Calculated properties

| Formula | System | Functional | Calculated maximum bandgap in the neighbourhood of the Fermi energy [eV] | Calculated E_LUMO − E_HOMO [eV] | net spin magnetic moment per cell [Bohr magnetons] | Maximum spin magnetic moment on a single atom [Bohr magnetons] | experimental value |
|---|---|---|---|---|---|---|---|
| rutile-type SiO2 | neutral F interstitial, supercell size: 24 atoms | HSE06@PBE | 3.901 | 3.349 | 1 | 0.381 | undoped SiO2 (P42/mnm): optical gap = 8.75 eV (single crystal, 290 K, optical absorption threshold) |